[B3PW91] MgMoN2 [P63/mmc, hexagonal]: theoretical bandgap energy = 1.71 eV
[HISS] B2 CoFe [Pm-3m, cubic], +2.4% biaxial strain in the (110) plane: atomic volume = 12.2 Å3/atom [expt.: unstrained CoFe (Pm-3m): volume = 11.66 Å³/atom (diffraction)]
[DFT (PBEsol)] ordered GaP0.6Sb0.4 [R3m, rhombohedral], -0.8% uniaxial strain along [11-20]: energy relative to the unstrained structure = 0.454 meV atom⁻¹, uniaxial tensile stress (negative in compression) = -0.799 GPa
[DFT (r2SCAN)] Na2Ga2OSe3 [C2, monoclinic], -1% uniaxial strain along [010]: longest Se bond length in the first coordination shell = 2.427 angstrom, average lateral strain = 0.430 %